DFT results

titanium mononitride (TiN) | PBEsol | C44: 171.7 GPa | Poisson's ratio (Voigt–Reuss–Hill average): 0.227 | polycrystalline longitudinal sound velocity: 10.16 km s⁻¹ | transverse sound velocity v_t of the polycrystalline aggregate: 6.040 km s⁻¹ | elastic Debye temperature θ_D: 947.3 K; vs measured: C44 170 GPa (cubic), Poisson's ratio 0.222 (ceramic, hot isostatically pressed at 180 MPa, about 99.3% dense, vibrating discs), longitudinal speed of sound 9.4 km/s (Brillouin scattering), transverse speed of sound 5.72 km/s (Brillouin scattering), Debye temperature 636 K (B1, calorimetric, computed per mole of metal atoms, not per mole of all atoms, low-temperature specific heat)
Ba1 S3 Sn1 (P63/mmc, hexagonal) | revPBE | C44: -200.3 GPa
manganese monosulfide (MnS) (Fm-3m, cubic) | r2SCAN (remark: not the ground state) | C44: 43.73 GPa | largest local spin magnetic moment μ_spin: 4.504 Bohr magnetons | Poisson's ratio (Voigt–Reuss–Hill average): 0.261 | polycrystalline longitudinal sound velocity: 5.700 km s⁻¹ | transverse sound velocity v_t of the polycrystalline aggregate: 3.240 km s⁻¹ | elastic Debye temperature θ_D: 410.5 K; vs measured: C44 52 GPa (NaCl structure), ordered moment 4.54 μB (for Mn, at 4.2 K, by neutron diffraction), Debye temperature 419 K (NaCl type, from elastic constants)
Al2 In2 P1 Sb3 (R3m, rhombohedral) | PET-OMAD-S (machine-learned potential) | C44: 19.55 GPa | Poisson's ratio (Voigt–Reuss–Hill average): 0.310 | hardness (Vickers, empirical estimate): 3.285 GPa | polycrystalline longitudinal sound velocity: 4.051 km s⁻¹ | transverse sound velocity v_t of the polycrystalline aggregate: 2.124 km s⁻¹ | elastic Debye temperature θ_D: 229.5 K